When the Th-Al compound Th3Al2 (#127) ((001) biaxial strain, ε∥ = +3%, ε⊥ = 0) is calculated with PBEsol (remark: without LO-TO splitting), the highest zone-center phonon frequency is 285 cm-1.

When LiZn (P4/mmm) is calculated with PBE, the density of states within about 0.2 eV of the Fermi level is 0.323 states/eV per atom and the mean Fermi velocity is 10.59 10⁵ m/s.

We ran PBE on the Li-Pt-Cu compound LiPtCu (#74) and found that its density of states within about 0.2 eV of the Fermi level is 0.388 states/eV per atom.

We ran EAM (force field) on the Fe-Pd compound FePd4 (#166) and found that its lowest optical phonon at the zone centre (negative if imaginary) is 54.09 cm⁻¹.

When CdZnO2 (Pmc21) (+1.5% biaxial strain in the (010) plane) is calculated with PBE+D3(BJ) (remark: without LO-TO splitting), the highest zone-center phonon frequency is 530 cm-1.

When spinel Sn3N4 (Fd-3m) is calculated with PBE (remark: doubtful: the gap is so narrow that the bands may be inverted), the hole mass (harmonic mean over directions) is 0.837 m_e.

In the lab, GeO2 (P42/mnm) shows a volume of 9.26 Å³/atom (diffraction). When tetragonal germanium dioxide is calculated with TPSS, the volume is 9.7 Å³/atom.

When the Sm-Pd-Ga compound SmPd2Ga2 (#139) is calculated with LDA, the density of states within about 0.2 eV of the Fermi level is 2.421 states/eV per atom, the spin polarisation near the Fermi level is 78.49 % and the largest spin moment on one atom is 5.458 μB.

We ran PBE on CaSSrTe (#160) (+2% axial strain in the [0001] direction) and found that its lattice constant a is 4.360 Å, its lattice constant c is 22.15 Å, its density is 3.925 g/cm³, its mean distance to the nearest neighbour is 3.047 Å, its shortest distance from S to its first shell of neighbours is 2.981 Å and its longest distance from S to its first shell of neighbours is 3.061 Å.

When the platinum iridium nickel silicide Pt2IrNiSi4 (#6) (-1.5% axial strain in the [001] direction) is calculated with PBE, the density of states within about 0.2 eV of the Fermi level is 0.260 states/eV per atom, the energy relative to the unstrained cell is 2.094 meV/atom and the uniaxial stress, positive in tension is -3.045 GPa.

As measured, InAs (P63mc) has a = 4.274 Å (wurtzite). As measured, InAs (cubic, F-43m) has a density of 5.67 g/cm³ (298 K). We ran PBEsol on wurtzite InAs (P63mc) and found that its lattice constant a is 4.296 Å, its lattice constant c is 7.058 Å, its density is 5.585 g/cm³, its mean distance to the nearest neighbour is 2.634 Å, its shortest distance from As to its first shell of neighbours is 2.634 Å and its longest distance from As to its first shell of neighbours is 2.642 Å.

Experimentally, CuCl2 (C2/m) has an ordered moment of 0.5 μB (for Cu, at 2 K, by neutron diffraction, on a powder). We ran LDA on copper(II) chloride (#58) ((010) biaxial strain, ε∥ = -3%, ε⊥ = 0) and found that its density of states within about 0.2 eV of the Fermi level is 0.911 states/eV per atom and its largest spin moment on one atom is 0.000 μB.

When the calcium titanium molybdenum oxide Ca2TiMoO6 (#87) is calculated with PBE, the formation energy is -2.75 eV/atom.

We ran HSEsol on a free-standing 2D crystal of tin selenide (+2.25% in-plane biaxial strain) and found that its theoretical smallest direct gap is 1.524 eV.

When a sheet of PbCl2 (+1.5% biaxial strain in its plane) is calculated with PBEsol, the theoretical smallest direct gap is 3.602 eV.

When silicon carbide (#194) is calculated with MACE-MPA-0 (machine-learned potential), the energy relative to the Imm2 structure is 251.0 meV/atom.

When the strontium tin oxide SrSnO2 (#160) is calculated with r2SCAN+rVV10, the theoretical band gap is 2.12 eV.

As measured, O6Se2Ti (P21/c) has a = 4.741, b = 8.255, c = 6.755 Å (crystal structure determination, on the paper's own axes). When O6Se2Ti (#14) is calculated with PBE, the lattice constant a is 4.895 Å, the lattice constant b is 8.476 Å, the lattice constant c is 7.119 Å, the density is 3.681 g/cm³, the mean distance to the nearest neighbour is 1.746 Å and the β of the conventional cell is 112.8 °.

When Ge2IrRu7Si6 (#6) is calculated with PET-OMat-S (machine-learned potential), the shear modulus (Hill average) is 99.33 GPa and the Young's modulus (Hill average) is 257.0 GPa.

We ran PBE+D4 on a free-standing 2D crystal of Ga3SSe2 and found that its ionization energy is 5.93 eV.

We ran TPSS on C2SiTa (#186) (remark: doubtful: it includes the strain energy of another functional's geometry) and found that its formation energy is 0.04 eV/atom.

When rhombohedral CoLa2MnO6 is calculated with PET-OMat-S (machine-learned potential), the lowest optical phonon at the zone centre (negative if imaginary) is 56.91 cm⁻¹.

We ran RPBE on the Mn-Fe-Ni compound MnFeNi6 (#123) (remark: doubtful: it includes the strain energy of another functional's geometry) and found that its formation energy is -0.13 eV/atom.

We ran PBEsol on Cu2ZnSnSe4 (I-42m) (+1.6% biaxial strain in the (001) plane) and found that its energy relative to the unstrained cell is 2.284 meV/atom and its mean in-plane stress, positive in tension is 1.057 GPa.

We ran PET-OMat-S+D3(BJ) (machine-learned potential) on the cesium strontium zinc bromide Cs2SrZnBr6 (#87) and found that its formation energy is -1.87 eV/atom.

When the zinc nickel oxide Zn2NiO3 (#164) (ε_biax = -2% in the (0001) plane) is calculated with PBE, the net magnetic moment is 0.00 μB/atom.

When a free-standing 2D crystal of S2Se2TaV is calculated with PBEsol (remark: doubtful), the work function is 4.90 eV.

When In5ScN6 (R3) (on the lattice of In5AlN6) is calculated with rSCAN, the theoretical smallest direct gap is 1.130 eV.

We ran PBEsol on the Ti-Co-Al compound TiCo2Al (#123) (-0.8% axial strain in the [001] direction) and found that its mean transverse strain is 0.242 %.

We ran PET-MAD-S 1.6+D3(BJ) (machine-learned potential) on InB3N4 (Imm2) and found that its volume is 11.6 Å³/atom.

When the tin tungsten oxide SnWO5 (#8) is calculated with PET-MAD-S 1.6 (machine-learned potential), the volume is 12.8 Å³/atom.

When In2GaAlO6 (R3) (+1% uniaxial strain along [0001]) is calculated with PBE, the volume is 11.1 Å³/atom.